Calculated properties

Compound & Symmetry & measured & Theory & Remark & Volume [Å³/atom] \\
\hline
monoclinic Cu$_2$ZnGa$_2$Se$_3$S$_2$ & Cm, no. 8 & - & MACE-MPA-0 (machine-learned potential) & - & 21 \\
VSe2 & Cmce & - & r²SCAN+D3(BJ) & - & 20 \\
RbK2OCl & P4/mbm & - & r²SCAN-L & - & 27 \\
rhombohedral ZnSnSbBi & R3m, no. 160 & - & PBEsol & - & 32 \\
tetragonal Ti$_5$MoSi$_4$ & P4/m, no. 83 & - & r2SCAN & - & 15 \\
trigonal ScCuS$_2$ & P3m1, no. 156 & volume 18.40 Å³/atom (diffraction) & r2SCAN & - & 18 \\
orthorhombic Co$_3$Ni$_3$GeSi$_5$ & Pmm2, no. 25 & - & r2SCAN & - & 11 \\
Zr6AlAs2 & P-62m & - & r²SCAN+D3(BJ) & - & 20 \\
AgZn2GaO4 & I-42m & - & r2SCAN & - & 13 \\
orthorhombic RhWO$_5$ & Pmma, no. 51 & - & MACE-MPA-0 (machine-learned potential) & - & 12 \\
monoclinic Sc$_2$RuIrZn$_2$ & Pm, no. 6 & - & PET-OMat-S (machine-learned potential) & - & 16 \\
monoclinic Hf$_2$In & P2$_1$/m, no. 11 & - & PBEsol & doubtful: it relaxed to a cell whose proportions differ from the given one's by over 8% & 21 \\
CrBO4 & I-4 & - & PBEsol+U & - & 12 \\
monoclinic Sr$_2$LuBiO$_6$ & P2$_1$/c, no. 14 & - & r2SCAN & - & 15 \\
monoclinic Zr$_6$C$_3$O$_2$ & C2/m, no. 12 & - & HSE06 & - & 14 \\
monoclinic Ca$_4$GeTe$_2$S$_3$ & C2, no. 5 & - & r2SCAN & - & 27 \\
tetragonal Zr$_2$Ni$_2$GeSb & I$\bar{4}$2d, no. 122 & - & SevenNet-l3i5 (machine-learned potential) & - & 19 \\
orthorhombic Mg$_4$TiIn & Amm2, no. 38 & - & SevenNet-l3i5 (machine-learned potential) & - & 22 \\
TiAuAl & I4mm & - & PET-MAD-S 1.6 (machine-learned potential) & - & 16 \\
orthorhombic VMo$_3$ & Immm, no. 71 & - & PBEsol & - & 15 \\
monoclinic Sr$_2$Bi$_2$O$_2$S$_3$ & C2/m, no. 12 & - & PBEsol & - & 22 \\
tetragonal CaMoO$_4$ & P4/nbm, no. 125 & CaMoO4 (I41/a): volume 12.99 Å³/atom (298 K, diffraction) & SCAN+rVV10 & - & 13 \\
hexagonal La$_3$NiAl$_3$Ge$_2$ & P$\bar{6}$2m, no. 189 & - & PBEsol & - & 21 \\
rhombohedral InAlPSb & R3m, no. 160 & - & r²SCAN+rVV10 & - & 27 \\